G0W0 with spin-orbit coupling predicts that Cl2 Se1 Sn2 [#164] has a calculated energy gap of 1.81 eV.
r2SCAN+rVV10 gives cesium tetrachloroaluminate (CsAlCl4) [#62] a calculated energy gap of 6.23 eV.
r2SCAN, for the best-conducting or the mean polarisation predicts that Ni1 P1 Ta1 [#62] (remark: above a zero of ε1 at 0.25 eV that is too damped to count) has a first plasmon energy E_p (best-conducting or mean polarisation) of 22.95 eV.
r2SCAN+rVV10 predicts that B2 C3 Th3 [#10] has a mass density of 9.76 g/cm³, an energy above the convex hull of competing phases of 2 meV per atom, a crystal binding energy relative to isolated atoms of 7.40 eV/atom and a DOS at the Fermi level of 0.29 per eV per atom. When B2 C3 Th3 (P2/m) is measured, the density is 9.94 g/cm³ (from unit cell).
r²SCAN predicts that O6 Rh1 Sr3 Y1 [#167] has a net magnetization of 0.00 Bohr magnetons per atom.
r2SCAN+U+rVV10 predicts that RbCrO2 [R-3m] has a mass density of 5.46 g/cm³ and an energy above the convex hull of competing phases of -1 meV per atom.
r2SCAN+rVV10 predicts that AcCrS3 [Imma] has a m_e* of 0.56 mₑ.
r2SCAN, from the Fermi surface predicts that Be1 Se2 Ta2 [#164] has an average unscreened plasma frequency of 2.72 eV.
r2SCAN, of the electrons alone, at long wavelengths gives Bi1 Ca1 Li1 [#62] a double refraction of 0.063 and a RI of 3.244.
r2SCAN+rVV10 gives ordered Sr0.5Ca0.5TiO3 [#40] (spin-paired calculation) an incompressibility of 163 GPa.
r²SCAN predicts that In1 Mg3 [#139] has a width of the hyperbolic energy window of 0.00 eV, a C* value in CIELAB colour space of 2, a L* value of 93, a color coordinate a* of 1, a CIELAB yellow-blue coordinate b* of -1 and a lowest principal plasma energy of 6.06 eV.
r2SCAN+rVV10 predicts that Rb6 Te7 Zn2 [#65] has a mass density of 4.22 g/cm³, an energy above the convex hull of competing phases of 71 meV per atom and a crystal binding energy relative to isolated atoms of 2.64 eV/atom.
r²SCAN gives Ru1 Zn3 [#139] a V/N of 13.5 Å³/atom. As measured, it has a volume of 13.80 Å³/atom (293 K, diffraction).
phonons alone in r2SCAN, at 300 K gives Be2 Pd3 Sr1 [#191] an electron mean free path λ at 300 K (r2SCAN) of 15.4 nm.
PBEsol gives La1 Pd5 [#191] a logarithmic average phonon frequency ω_log of 8.4 meV, a defect-free London length λ_L of 62 nm, a clean-limit coherence length of 287 nm, a relative width of the superconducting gap distribution on the Fermi surface of 111 % and an electron–phonon coupling constant times mean square phonon energy of 72 meV².
r2SCAN+rVV10 predicts that Li14 N6 O3 P2 [#147] has a V/N of 8.7 Å³/atom.
r2SCAN+rVV10 predicts that Ca2 H5 Pd2 [#123] has a net magnetization of 0.00 Bohr magnetons per atom.
HSE06 predicts that cadmium oxide (CdO) [#194] has a ΔE_f of -1.03 eV/atom. In experiments on CdO (fcc, Fm-3m), the formation enthalpy is -258.2 kJ/mol (298 K).
r²SCAN gives As1 Ge2 Mn3 Pd3 [#189] a V/N of 15.6 Å³/atom.
r2SCAN+D4 predicts that AlSeBr [Pmn21] has a static ε_r of 5.9.
r²SCAN gives Y4PdTl12 [Im-3m] a calculated energy gap of 0.00 eV.
r²SCAN gives Pb3 Pd2 [#194] a V/N of 24.1 Å³/atom.
r2SCAN, averaged at 300 K gives B1 Na1 O5 Zn3 [#1] a mean hole effective mass m_h* of 5.06 mₑ.
PBEsol gives ThRu2P2 [I4/mmm] a logarithmic average phonon frequency ω_log of 18.8 meV, a defect-free London length λ_L of 62 nm, a clean-limit coherence length of 1331 nm, an electron–phonon coupling constant times mean square phonon energy of 250 meV² and a thermodynamic critical magnetic field at 0 K of 3 mT.
r²SCAN gives Be3 Ti2 Zn1 [#166] a maximum on-site magnetic moment of 0.93 μ_B, a μ_0M_s of 0.41 T, an absolute value of the spin polarization at E_F of 32 % and a ferromagnetic stabilization energy relative to the lowest competing magnetic order of 72 meV per magnetic atom.
r2SCAN+D4 gives β-cadmium oxalate a static ε_r of 6.8.
r²SCAN predicts that H2 La1 Sc1 Si2 [#38] has a mass density of 4.33 g/cm³, an energy above the convex hull of competing phases of 65 meV per atom, a crystal binding energy relative to isolated atoms of 4.34 eV/atom and a DOS at the Fermi level of 0.15 per eV per atom.
HSE06 predicts that KScSeS [R3m] has a calculated energy gap of 2.41 eV.
r²SCAN gives NaMn2SbSe [P4mm] a vertical energy spacing from the valence band edge to the next band below of 0.58 eV, a minimum CB to CB+1 separation ΔE_min around the CBM of 0.26 eV and a smallest energy separation to the next band among states near the valence band maximum of 0.48 eV.
r²SCAN gives Fe1 Os1 [#221] a maximum on-site magnetic moment of 2.84 μ_B, a μ_0M_s of 0.00 T, an absolute value of the spin polarization at E_F of 0.0 % and a ferromagnetic stabilization energy relative to the lowest competing magnetic order of -125.4 meV per magnetic atom.
HSE06 gives Hg1 Na2 O2 [#139] an ε_inf of 3.19, a lowest zone-center optical phonon frequency of 114 cm-1 and a top of the phonon spectrum at Γ with the LO–TO correction applied of 724 cm-1.
PBEsol predicts that hexagonal osmium diboride has a ΔE_f of -0.23 eV/atom.